Formula  Symmetry  System  Theory  Remark  Result  measured
cubic rhenium(VI) oxide  -  under biaxial strain of -1% in the (111) plane  AM05  doubtful  density of states within about 0.2 eV of the Fermi level 0.211 states/eV per atom  -
LaAlGe  I41md  -  DFT-PBE  doubtful  density of states within about 0.2 eV of the Fermi level 0.170 states/eV per atom  -
B2 LuAu  -  -  DFT (LDA)  -  density of states within about 0.2 eV of the Fermi level 0.485 states/eV per atom; mean Fermi velocity 7.037 10⁵ m/s  -
RuRh  R-3m, rhombohedral  -  DFT-PBEsol  -  density of states within about 0.2 eV of the Fermi level 0.987 states/eV per atom; mean Fermi velocity 6.256 10⁵ m/s; Drude plasma energy (mean over directions) 9.401 eV; Drude plasma energy (in the basal plane) 9.689 eV; Drude plasma energy (along c) 8.798 eV; resistivity times mean free path, ρλ (mean over directions) 4.064 10⁻¹⁶ Ω m²  -
L12 HfRh3  -  -  DFT (r2SCAN)  -  density of states within about 0.2 eV of the Fermi level 0.790 states/eV per atom; mean Fermi velocity 4.703 10⁵ m/s  -
CsCl-type CoGa  -  same cell size and shape as CoAl  DFT-PBEsol  -  density of states within about 0.2 eV of the Fermi level 0.573 states/eV per atom; mean Fermi velocity 2.823 10⁵ m/s; largest spin moment on one atom 0.000 μB  -
fluorite-type LaH2  Fm-3m  +3% biaxial strain in the (001) plane, other dimensions held  DFT (r2SCAN)  -  density of states within about 0.2 eV of the Fermi level 0.321 states/eV per atom; mean Fermi velocity 5.134 10⁵ m/s; Drude plasma energy (mean over directions) 3.812 eV; Drude plasma energy (in the basal plane) 3.764 eV; Drude plasma energy (along c) 3.906 eV; resistivity times mean free path, ρλ (mean over directions) 18.11 10⁻¹⁶ Ω m²  LaH2 (Fm-3m): plasma energy 3.88 eV (film, ellipsometry)
W2IrCu  Pmm2, orthorhombic  -  DFT (r2SCAN)  -  density of states within about 0.2 eV of the Fermi level 0.607 states/eV per atom; mean Fermi velocity 4.240 10⁵ m/s; shear modulus (Hill average) 109.4 GPa; Young's modulus (Hill average) 292.9 GPa; Drude plasma energy (mean over directions) 5.046 eV; resistivity times mean free path, ρλ (mean over directions) 9.856 10⁻¹⁶ Ω m²  -